Calculated properties

Compound & Symmetry & Theory & Result & measured \\
\hline
half-Heusler SnCoTi & - & HSE06+D3 & a-axis lattice constant 5.862 Å & a = 6.009 Å (diffraction) \\
8H hexagonal perovskite Ta$_3$Ba$_4$LiO$_{12}$ & - & r2SCANh & a-axis lattice constant 5.787 Å; c-axis lattice parameter 19.107 Å & a = 5.802, c = 19.085 Å (8H perovskite) \\
chalcopyrite AgAlS2 & I-42d & OFR2 & a-axis lattice constant 5.683 Å; c-axis lattice parameter 10.334 Å & a = 5.707, c = 10.28 Å (chalcopyrite, 298 K) \\
Re$_2$C & P6$_3$/mmc & PBE0 & a-axis lattice constant 2.836 Å; c-axis lattice parameter 9.785 Å & a = 2.842, c = 9.858 Å (powder XRD) \\
chalcopyrite AgInSe2 & I-42d & r2SCAN meta-GGA & a-axis lattice constant 6.148 Å; c-axis lattice parameter 11.875 Å & a = 6.092, c = 11.64 Å (diffraction) \\
Fe$_4$PrP$_{12}$ & Im$\bar{3}$ & AM05 & a-axis lattice constant 7.714 Å & a = 7.815 Å (X-ray diffraction) \\
MnPSe$_3$ & R$\bar{3}$ & vdW-DF-cx & a-axis lattice constant 6.310 Å; c-axis lattice parameter 19.616 Å & a = 6.38, c = 20.023 Å (295 K, powder X-ray diffraction) \\
alpha-Na$_2$B$_4$O$_7$ & P$\bar{1}$ & r2SCAN+rVV10 & a-axis lattice constant 6.471 Å; b 8.527 Å; c-axis lattice parameter 10.383 Å; α 93.39 deg; interaxial angle β 94.94 deg; lattice angle γ 90.46 deg & - \\